Computed values

[PET-MAD, by classical dynamics at 300 K] Hf9C4N6 (space group P-1), temperature: 1600: linear thermal expansion at 300 K in dynamics under a universal potential = 8.4 10⁻⁶/K
[r2SCAN] Ni28Pt4Ge30BAs (space group P1): density = 8.95 g/cm³, energy above competing phases = 27 meV/atom, cohesive energy = 4.62 eV/atom, states at Fermi level = 0.30 per eV per atom
[r2SCAN+U] KNiO2 (space group I-42d): computed band gap = 1.8 eV
[HSE06] tetradymite-type Sb2Te2Se: computed least direct gap = 0.36 eV, computed band gap with spin-orbit coupling = 0.00 eV; vs experiment: band gap 0.34 eV (296 K, optical transmission)